Simulation summary

crystal & space group & theory & formation energy [eV/atom] & lab value \\
\hline
LaRh & Cmcm & revPBE+D3 & -0.7 & formation enthalpy = -113 kJ/mol (298 K, high temperature calorimetry) \\
C14 ZrAl2 & P63/mmc & r2SCAN+D3 & -0.6 & formation enthalpy = -169 kJ/mol (give or take 0.023, at 298 K, by solution calorimetry) \\
GdIn₃ & Pm-3m & PBE0 & -0.5 & - \\
La2O2Te & I4/mmm & r2SCAN+D4 & -3.3 & - \\
Nb2CAs MAX phase & P63/mmc & hybrid DFT (HSE06) & -0.8 & - \\
Sn2P2S6 & Pc & optB88-vdW & -0.4 & - \\
cubic AlN & F-43m & optB88-vdW & -1.6 & AlN (hexagonal, P63mc): formation enthalpy = -318 kJ/mol (298 K) \\
cubic Laves phase Co₂Sc & - & PET-OMATPES (a learned potential that was trained on r2SCAN), at its own relaxed structure and not DFT's & -0.3 & formation enthalpy = -97.5 kJ/mol (give or take 0.022, by direct synthesis calorimetry) \\
Ag₁₁KO₁₆V₄ & Pbca & B3LYP & -1.4 & - \\
vacancy-ordered double perovskite Cs2TeBr6 & Fm-3m & r2SCAN+rVV10, corrected for spin-orbit coupling & -1.2 & - \\
rutile O₂Sn & P4₂/mnm & BEEF-vdW, with its ensemble's spread & -1.6 & formation enthalpy = -577.6 kJ/mol, or -1.995 eV/atom (tetragonal, 298.15 K) \\
GeLi₂O₃ & Cmc2₁ & PBE0 & -2.0 & - \\